Task: estimate the SevenNet-0 (machine-learned potential) result for La2Y3LuO9 in Cm ((100) biaxial strain, ε = -3%).
Answer: energy relative to the unstrained cell 19.45 meV/atom and mean in-plane stress, positive in tension -7.037 GPa

Q: What does r²SCAN give for rocksalt zinc(II) oxide in Fm-3m (remark: doubtful)?
A: The volume is 10 Å³ per atom.
Measurements on ZnO (P63mc) find a volume of 11.80 Å³/atom (diffraction).